First-principles data

Crystal; Space group; Functional; Result; experiment
wurtz-kesterite Li₂ZnSnS₄; -; Boltzmann equation in r2SCAN+rVV10; "relative coherence contribution to the lattice thermal conductivity at room temperature (BTE, r2SCAN) 1.60 %; ratio of maximum to minimum directional lattice thermal conductivity at room temperature from the Boltzmann transport equation with the r2SCAN functional 1.27; minimum over directions of the lattice thermal conductivity κl at room temperature from r2SCAN Boltzmann transport 6.75 W/m·K; r2SCAN Boltzmann-equation mean phonon linewidth relative to frequency at room temperature 1.16 %; r2SCAN BTE lattice thermal conductivity at room temperature, averaged over x, y and z 7.60 W/m·K"; -
Ba₃As₂P; P6̄2m, no. 189; Boltzmann equation in r2SCAN; "relative coherence contribution to the lattice thermal conductivity at room temperature (BTE, r2SCAN) 4.89 %; ratio of maximum to minimum directional lattice thermal conductivity at room temperature from the Boltzmann transport equation with the r2SCAN functional 1.01; minimum over directions of the lattice thermal conductivity κl at room temperature from r2SCAN Boltzmann transport 2.41 W/m·K; mode-averaged phonon linewidth normalized by frequency at room temperature with the r2SCAN meta-GGA 2.0 %; average lattice thermal conductivity at room temperature (r2SCAN) 2.41 W/m·K"; -
Zn₂ZrO₄; C2/m, no. 12; Boltzmann equation in r2SCAN; "relative coherence contribution to the lattice thermal conductivity at room temperature (BTE, r2SCAN) 2.82 %; ratio of maximum to minimum directional lattice thermal conductivity at room temperature from the Boltzmann transport equation with the r2SCAN functional 1.76; r2SCAN phonon thermal conductivity κph in the direction of poorest heat conduction at room temperature 7.70 W/m·K; r2SCAN Boltzmann-equation mean phonon linewidth relative to frequency at room temperature 2.50 %; r2SCAN BTE lattice thermal conductivity at room temperature, averaged over x, y and z 11.08 W/m·K"; -
Ba₃ZrF₁₀; Cmcm, no. 63; Boltzmann equation in r2SCAN; "relative coherence contribution to the lattice thermal conductivity at room temperature (BTE, r2SCAN) 49.06 %; lattice thermal conductivity anisotropy κ_max/κ_min at room temperature (r2SCAN) 1.81; r2SCAN phonon thermal conductivity κph in the direction of poorest heat conduction at room temperature 0.65 W/m·K; mode-averaged phonon linewidth normalized by frequency at room temperature with the r2SCAN meta-GGA 6.9 %; r2SCAN BTE lattice thermal conductivity at room temperature, averaged over x, y and z 0.89 W/m·K"; -
C; Fd3̄m, no. 227; Boltzmann equation in r2SCAN; "relative coherence contribution to the lattice thermal conductivity at room temperature (BTE, r2SCAN) 0.00 %; ratio of maximum to minimum directional lattice thermal conductivity at room temperature from the Boltzmann transport equation with the r2SCAN functional 1.00; minimum over directions of the lattice thermal conductivity κl at room temperature from r2SCAN Boltzmann transport 2320.69 W/m·K; mode-averaged phonon linewidth normalized by frequency at room temperature with the r2SCAN meta-GGA 0.0 %; average lattice thermal conductivity at room temperature (r2SCAN) 2320.69 W/m·K"; thermal conductivity = 2000 W/(m K) (diamond)
GaAl₂N₃; Cm, no. 8; Boltzmann equation in r2SCAN; "relative coherence contribution to the lattice thermal conductivity at room temperature (BTE, r2SCAN) 0.10 %; ratio of maximum to minimum directional lattice thermal conductivity at room temperature from the Boltzmann transport equation with the r2SCAN functional 1.47; minimum over directions of the lattice thermal conductivity κl at room temperature from r2SCAN Boltzmann transport 105.80 W/m·K; mode-averaged phonon linewidth normalized by frequency at room temperature with the r2SCAN meta-GGA 0.3 %; r2SCAN BTE lattice thermal conductivity at room temperature, averaged over x, y and z 129.20 W/m·K"; -
ZnAs₂; I4₁22, no. 98; Boltzmann equation in r2SCAN+rVV10; "relative coherence contribution to the lattice thermal conductivity at room temperature (BTE, r2SCAN) 2.52 %; lattice thermal conductivity anisotropy κ_max/κ_min at room temperature (dispersion-corrected r2SCAN) 1.65; lattice thermal conductivity along the least conductive direction at room temperature (dispersion-corrected r2SCAN) 4.10 W/m·K; average frequency-normalised phonon broadening at room temperature from r2SCAN including dispersion interactions 1.8 %; r2SCAN BTE lattice thermal conductivity at room temperature, averaged over x, y and z 4.99 W/m·K"; -
KZn₄Sb₃O₁₂; R3, no. 146; Boltzmann equation in r2SCAN; "relative coherence contribution to the lattice thermal conductivity at room temperature (BTE, r2SCAN) 5.61 %; ratio of maximum to minimum directional lattice thermal conductivity at room temperature from the Boltzmann transport equation with the r2SCAN functional 1.14; r2SCAN phonon thermal conductivity κph in the direction of poorest heat conduction at room temperature 5.07 W/m·K; r2SCAN Boltzmann-equation mean phonon linewidth relative to frequency at room temperature 1.51 %; r2SCAN BTE lattice thermal conductivity at room temperature, averaged over x, y and z 5.30 W/m·K"; -
SrBi₂O₆; P3̄1m, no. 162; Boltzmann equation in r2SCAN+rVV10; "relative coherence contribution to the lattice thermal conductivity at room temperature (BTE, r2SCAN) 2.50 %; ratio of maximum to minimum directional lattice thermal conductivity at room temperature from the Boltzmann transport equation with the r2SCAN functional 1.83; minimum over directions of the lattice thermal conductivity κl at room temperature from r2SCAN Boltzmann transport 4.16 W/m·K; r2SCAN Boltzmann-equation mean phonon linewidth relative to frequency at room temperature 1.27 %; r2SCAN BTE lattice thermal conductivity at room temperature, averaged over x, y and z 6.46 W/m·K"; -
Ba2ZnSe3; Pnma; Boltzmann equation in r2SCAN; "relative coherence contribution to the lattice thermal conductivity at room temperature (BTE, r2SCAN) 12.00 %; ratio of maximum to minimum directional lattice thermal conductivity at room temperature from the Boltzmann transport equation with the r2SCAN functional 1.91; minimum over directions of the lattice thermal conductivity κl at room temperature from r2SCAN Boltzmann transport 0.93 W/m·K; r2SCAN Boltzmann-equation mean phonon linewidth relative to frequency at room temperature 2.10 %; average lattice thermal conductivity at room temperature (r2SCAN) 1.23 W/m·K"; -
ZnAl₂GeN₄; I4̄2m, no. 121; Boltzmann equation in r2SCAN; "relative coherence contribution to the lattice thermal conductivity at room temperature (BTE, r2SCAN) 0.23 %; ratio of maximum to minimum directional lattice thermal conductivity at room temperature from the Boltzmann transport equation with the r2SCAN functional 1.11; r2SCAN phonon thermal conductivity κph in the direction of poorest heat conduction at room temperature 74.0 W/m·K; r2SCAN Boltzmann-equation mean phonon linewidth relative to frequency at room temperature 0.43 %; r2SCAN BTE lattice thermal conductivity at room temperature, averaged over x, y and z 79.10 W/m·K"; -
Zn₂Ge₂AsP₃; C2, no. 5; Boltzmann equation in r2SCAN; "relative coherence contribution to the lattice thermal conductivity at room temperature (BTE, r2SCAN) 0.32 %; ratio of maximum to minimum directional lattice thermal conductivity at room temperature from the Boltzmann transport equation with the r2SCAN functional 1.14; minimum over directions of the lattice thermal conductivity κl at room temperature from r2SCAN Boltzmann transport 26.57 W/m·K; r2SCAN Boltzmann-equation mean phonon linewidth relative to frequency at room temperature 0.71 %; average lattice thermal conductivity at room temperature (r2SCAN) 28.0 W/m·K"; -
Mg2CdO3; P-3m1; Boltzmann equation in r2SCAN; "relative coherence contribution to the lattice thermal conductivity at room temperature (BTE, r2SCAN) 3.72 %; ratio of maximum to minimum directional lattice thermal conductivity at room temperature from the Boltzmann transport equation with the r2SCAN functional 1.46; r2SCAN phonon thermal conductivity κph in the direction of poorest heat conduction at room temperature 7.99 W/m·K; r2SCAN Boltzmann-equation mean phonon linewidth relative to frequency at room temperature 1.88 %; r2SCAN BTE lattice thermal conductivity at room temperature, averaged over x, y and z 10.44 W/m·K"; -
CsZnAuSe₂; Cmme, no. 67; Boltzmann equation in r2SCAN; "relative coherence contribution to the lattice thermal conductivity at room temperature (BTE, r2SCAN) 9.73 %; ratio of maximum to minimum directional lattice thermal conductivity at room temperature from the Boltzmann transport equation with the r2SCAN functional 2.61; minimum over directions of the lattice thermal conductivity κl at room temperature from r2SCAN Boltzmann transport 0.35 W/m·K; r2SCAN Boltzmann-equation mean phonon linewidth relative to frequency at room temperature 3.05 %; r2SCAN BTE lattice thermal conductivity at room temperature, averaged over x, y and z 0.72 W/m·K"; -
rock-salt YN; Fm-3m; Boltzmann equation in r2SCAN; "relative coherence contribution to the lattice thermal conductivity at room temperature (BTE, r2SCAN) 0.74 %; ratio of maximum to minimum directional lattice thermal conductivity at room temperature from the Boltzmann transport equation with the r2SCAN functional 1.00; minimum over directions of the lattice thermal conductivity κl at room temperature from r2SCAN Boltzmann transport 21.26 W/m·K; r2SCAN Boltzmann-equation mean phonon linewidth relative to frequency at room temperature 1.77 %; r2SCAN BTE lattice thermal conductivity at room temperature, averaged over x, y and z 21.26 W/m·K; average lattice thermal conductivity at room temperature for a grain size of 50 nm (r2SCAN) 11.1 W/m·K"; -
CuAlTeS; Cc; Boltzmann equation in r2SCAN; "relative coherence contribution to the lattice thermal conductivity at room temperature (BTE, r2SCAN) 1.18 %; ratio of maximum to minimum directional lattice thermal conductivity at room temperature from the Boltzmann transport equation with the r2SCAN functional 1.31; minimum over directions of the lattice thermal conductivity κl at room temperature from r2SCAN Boltzmann transport 6.11 W/m·K; r2SCAN Boltzmann-equation mean phonon linewidth relative to frequency at room temperature 2.21 %; average lattice thermal conductivity at room temperature (r2SCAN) 6.91 W/m·K"; -
Ge3Te4; R-3m; Boltzmann equation in r2SCAN+D4; "relative coherence contribution to the lattice thermal conductivity at room temperature (BTE, r2SCAN) 9.27 %; average frequency-normalised phonon broadening at room temperature from r2SCAN including dispersion interactions 2.8 %"; -
BaSr₂O₃; P3̄m1, no. 164; Boltzmann equation in r2SCAN; "relative coherence contribution to the lattice thermal conductivity at room temperature (BTE, r2SCAN) 6.23 %; ratio of maximum to minimum directional lattice thermal conductivity at room temperature from the Boltzmann transport equation with the r2SCAN functional 1.02; minimum over directions of the lattice thermal conductivity κl at room temperature from r2SCAN Boltzmann transport 4.15 W/m·K; mode-averaged phonon linewidth normalized by frequency at room temperature with the r2SCAN meta-GGA 3.8 %; average lattice thermal conductivity at room temperature (r2SCAN) 4.21 W/m·K"; -
TmSc(BO₃)₂; R3̄, no. 148; Boltzmann equation in r2SCAN; "relative coherence contribution to the lattice thermal conductivity at room temperature (BTE, r2SCAN) 3.43 %; ratio of maximum to minimum directional lattice thermal conductivity at room temperature from the Boltzmann transport equation with the r2SCAN functional 1.18; r2SCAN phonon thermal conductivity κph in the direction of poorest heat conduction at room temperature 7.85 W/m·K; r2SCAN Boltzmann-equation mean phonon linewidth relative to frequency at room temperature 1.63 %; r2SCAN BTE lattice thermal conductivity at room temperature, averaged over x, y and z 8.78 W/m·K"; -
YZnPO; P4/nmm, no. 129; Boltzmann equation in r2SCAN; "relative coherence contribution to the lattice thermal conductivity at room temperature (BTE, r2SCAN) 2.00 %; ratio of maximum to minimum directional lattice thermal conductivity at room temperature from the Boltzmann transport equation with the r2SCAN functional 2.30; minimum over directions of the lattice thermal conductivity κl at room temperature from r2SCAN Boltzmann transport 4.19 W/m·K; r2SCAN Boltzmann-equation mean phonon linewidth relative to frequency at room temperature 2.00 %; average lattice thermal conductivity at room temperature (r2SCAN) 7.8 W/m·K"; -
Zn₂Sn₂SbP₃; C2, no. 5; Boltzmann equation in r2SCAN+rVV10; "relative coherence contribution to the lattice thermal conductivity at room temperature (BTE, r2SCAN) 0.32 %; lattice thermal conductivity anisotropy κ_max/κ_min at room temperature (dispersion-corrected r2SCAN) 1.15; lattice thermal conductivity along the least conductive direction at room temperature (dispersion-corrected r2SCAN) 17.34 W/m·K; average frequency-normalised phonon broadening at room temperature from r2SCAN including dispersion interactions 0.5 %; r2SCAN BTE lattice thermal conductivity at room temperature, averaged over x, y and z 18.29 W/m·K"; -
Cs₂HfTe₃O₁₂; R3̄m, no. 166; Boltzmann equation in r2SCAN; "relative coherence contribution to the lattice thermal conductivity at room temperature (BTE, r2SCAN) 6.00 %; ratio of maximum to minimum directional lattice thermal conductivity at room temperature from the Boltzmann transport equation with the r2SCAN functional 1.04; minimum over directions of the lattice thermal conductivity κl at room temperature from r2SCAN Boltzmann transport 4.89 W/m·K; r2SCAN Boltzmann-equation mean phonon linewidth relative to frequency at room temperature 1.38 %; average lattice thermal conductivity at room temperature (r2SCAN) 5.02 W/m·K"; -
Sb₂Se₃; P2₁/c, no. 14; Boltzmann equation in r2SCAN+rVV10; "relative coherence contribution to the lattice thermal conductivity at room temperature (BTE, r2SCAN) 8.29 %; lattice thermal conductivity anisotropy κ_max/κ_min at room temperature (dispersion-corrected r2SCAN) 2.92; minimum over directions of the lattice thermal conductivity κl at room temperature from r2SCAN Boltzmann transport 0.60 W/m·K; average frequency-normalised phonon broadening at room temperature from r2SCAN including dispersion interactions 1.9 %; r2SCAN BTE lattice thermal conductivity at room temperature, averaged over x, y and z 1.21 W/m·K"; Sb2Se3 (Pnma): thermal conductivity = 1 W/(m K) (300 K)
rock-salt SrO; Fm3̄m, no. 225; Boltzmann equation in r2SCAN; "relative coherence contribution to the lattice thermal conductivity at room temperature (BTE, r2SCAN) 1.00 %; ratio of maximum to minimum directional lattice thermal conductivity at room temperature from the Boltzmann transport equation with the r2SCAN functional 1.00; minimum over directions of the lattice thermal conductivity κl at room temperature from r2SCAN Boltzmann transport 13.41 W/m·K; r2SCAN Boltzmann-equation mean phonon linewidth relative to frequency at room temperature 2.90 %; average lattice thermal conductivity at room temperature (r2SCAN) 13.41 W/m·K"; thermal conductivity = 10 W/(m K) (300 K)
sulvanite-type Cu₃TaS₄; P4̄3m, no. 215; Boltzmann equation in r2SCAN; "relative coherence contribution to the lattice thermal conductivity at room temperature (BTE, r2SCAN) 1.91 %; ratio of maximum to minimum directional lattice thermal conductivity at room temperature from the Boltzmann transport equation with the r2SCAN functional 1.00; minimum over directions of the lattice thermal conductivity κl at room temperature from r2SCAN Boltzmann transport 4.93 W/m·K; r2SCAN Boltzmann-equation mean phonon linewidth relative to frequency at room temperature 2.38 %; r2SCAN BTE lattice thermal conductivity at room temperature, averaged over x, y and z 4.93 W/m·K"; -
Ag2InBSe4; I-4; Boltzmann equation in r2SCAN; "relative coherence contribution to the lattice thermal conductivity at room temperature (BTE, r2SCAN) 25.94 %; ratio of maximum to minimum directional lattice thermal conductivity at room temperature from the Boltzmann transport equation with the r2SCAN functional 1.30; minimum over directions of the lattice thermal conductivity κl at room temperature from r2SCAN Boltzmann transport 0.45 W/m·K; r2SCAN Boltzmann-equation mean phonon linewidth relative to frequency at room temperature 5.56 %; r2SCAN BTE lattice thermal conductivity at room temperature, averaged over x, y and z 0.53 W/m·K; average lattice thermal conductivity at room temperature for a grain size of 20 nm (r2SCAN) 0.432 W/m·K"; -
wurtzite-stannite Cu2CdGeS4; Pmn21; Boltzmann equation in r2SCAN; "relative coherence contribution to the lattice thermal conductivity at room temperature (BTE, r2SCAN) 2.77 %; ratio of maximum to minimum directional lattice thermal conductivity at room temperature from the Boltzmann transport equation with the r2SCAN functional 1.29; r2SCAN phonon thermal conductivity κph in the direction of poorest heat conduction at room temperature 3.78 W/m·K; r2SCAN Boltzmann-equation mean phonon linewidth relative to frequency at room temperature 2.71 %; r2SCAN BTE lattice thermal conductivity at room temperature, averaged over x, y and z 4.46 W/m·K"; -
kesterite Cu2ZnSnSe4; I-4; Boltzmann equation in r2SCAN; "relative coherence contribution to the lattice thermal conductivity at room temperature (BTE, r2SCAN) 1.86 %; r2SCAN Boltzmann-equation mean phonon linewidth relative to frequency at room temperature 2.54 %"; -
InGa₃Se₄; P6₃mc, no. 186; Boltzmann equation in r2SCAN+rVV10; "relative coherence contribution to the lattice thermal conductivity at room temperature (BTE, r2SCAN) 0.00 %; ratio of maximum to minimum directional lattice thermal conductivity at room temperature from the Boltzmann transport equation with the r2SCAN functional 23.84; minimum over directions of the lattice thermal conductivity κl at room temperature from r2SCAN Boltzmann transport 0.69 W/m·K; r2SCAN Boltzmann-equation mean phonon linewidth relative to frequency at room temperature 0.80 %; r2SCAN BTE lattice thermal conductivity at room temperature, averaged over x, y and z 11.25 W/m·K"; -
HgCdO2; C2/m; Boltzmann equation in r2SCAN; "relative coherence contribution to the lattice thermal conductivity at room temperature (BTE, r2SCAN) 1.28 %; lattice thermal conductivity anisotropy κ_max/κ_min at room temperature (r2SCAN) 2.19; r2SCAN phonon thermal conductivity κph in the direction of poorest heat conduction at room temperature 7.57 W/m·K; mode-averaged phonon linewidth normalized by frequency at room temperature with the r2SCAN meta-GGA 2.9 %; r2SCAN BTE lattice thermal conductivity at room temperature, averaged over x, y and z 10.94 W/m·K"; -
Bi₂OSe₂; C2/m, no. 12; Boltzmann equation in r2SCAN+rVV10; "relative coherence contribution to the lattice thermal conductivity at room temperature (BTE, r2SCAN) 6.00 %; ratio of maximum to minimum directional lattice thermal conductivity at room temperature from the Boltzmann transport equation with the r2SCAN functional 4.77; minimum over directions of the lattice thermal conductivity κl at room temperature from r2SCAN Boltzmann transport 0.86 W/m·K; r2SCAN Boltzmann-equation mean phonon linewidth relative to frequency at room temperature 2.80 %; r2SCAN BTE lattice thermal conductivity at room temperature, averaged over x, y and z 2.09 W/m·K"; -
Mg₂Cd₃Se₅; I4̄m2, no. 119; Boltzmann equation in r2SCAN; "relative coherence contribution to the lattice thermal conductivity at room temperature (BTE, r2SCAN) 1.81 %; ratio of maximum to minimum directional lattice thermal conductivity at room temperature from the Boltzmann transport equation with the r2SCAN functional 1.41; minimum over directions of the lattice thermal conductivity κl at room temperature from r2SCAN Boltzmann transport 4.31 W/m·K; r2SCAN Boltzmann-equation mean phonon linewidth relative to frequency at room temperature 1.40 %; average lattice thermal conductivity at room temperature (r2SCAN) 5.47 W/m·K"; -